First-principles data

Formula; Symmetry; Case; experiment; Functional; Remark; Result
rhombohedral ordered Hg0.25Zn0.75S0.25Te0.75; R3m, #160; +1.5% biaxial strain in the (0001) plane, other dimensions held; -; PET-MAD-S 1.6 (machine-learned potential); -; "strain energy per atom 4.087 meV per atom; average in-plane stress (σxx + σyy)/2 (tensile > 0) 1.508 GPa"
MnFe2Si; Fm-3m; +3% biaxial strain in the (001) plane; unstrained MnFe2Si (Fm-3m): saturation moment per atom = 0.625 μB (isothermal magnetization at 100 K); LDA+SOC; -; magnetization M 0.75 μB/atom
perovskite potassium metatantalate; -; +1.5% shear strain between [110] and [001]; -; vdW-DF2; -; "strain energy per atom 0.906 meV per atom; tangential stress 1.436 GPa"
trigonal Fe7Co2; P-3m1, #164; +0.5% biaxial strain in the (0001) plane; -; optPBE-vdW; -; "density of states N(E) averaged over approximately EF ± 0.2 eV 0.544 states/eV per atom; spin polarisation in the vicinity of the Fermi level -7.61 %; highest spin magnetic moment among all atomic sites 2.608 μB; strain energy per atom 0.593 meV per atom; average in-plane stress (σxx + σyy)/2 (tensile > 0) 1.852 GPa"
Nb12O29; C2/m; -0.8% biaxial strain in the (100) plane; unstrained Nb12O29 (C2/m): volume = 13.96 Å³/atom (diffraction); SevenNet-l3i5 (machine-learned potential); -; V/N 14.6 Å^3/atom
hexagonal V3In; P63/mmc, #194; -; -; PBEsol; doubtful: the average over energy may be far from the value at the Fermi level itself, and can even change the other way; density of states N(E) averaged over approximately EF ± 0.2 eV 1.531 states/eV per atom
C8H4N2; P21/c; -; -; GW (G0W0@r²SCAN); -; calculated lowest direct band-gap energy E_dir 5.899 eV
Cu4I3Cl; P-43m; -1.5% biaxial strain in the (001) plane, other dimensions held; -; PBEsol; -; "hole conductivity effective mass (directional harmonic mean) 0.421 m₀; strain energy per atom 4.199 meV per atom; average in-plane stress (σxx + σyy)/2 (tensile > 0) -1.732 GPa"